Computed values

| Compound | Symmetry | Case | Method | Cell volume per atom [Å³ per atom] | experiment |
|---|---|---|---|---|---|
| RbMg4As3 | P4/mmm | - | PET-OMAD-S+D3(BJ) (machine-learned potential) | 23.7 | - |
| Zn2Ge3O8 | C2/m | - | r²SCAN | 10.4 | Zn2Ge3O8 (P4332): volume 10.65 Å³/atom (diffraction) |
| Ba₃As₂S₈ | P3̄m1 | (0001) biaxial strain, ε = +1.5% | r²SCAN | 27.7 | - |
| CaHfCl6 | R-3 | - | r²SCAN | 26.8 | - |
| AlB₇P₆As₂ | P3m1 | - | MACE-MPA-0 (machine-learned potential) | 13.1 | - |
| Cs2ZrI6 | Fm-3m | - | r²SCAN | 45.9 | - |
| Fe3Ni2 | P-3m1 | - | EAM (force field) | 13.4 | - |
| AlNd₂NO₃ | I4mm | - | MACE-MPA-0 (machine-learned potential) | 12.4 | volume 12.28 Å³/atom (diffraction) |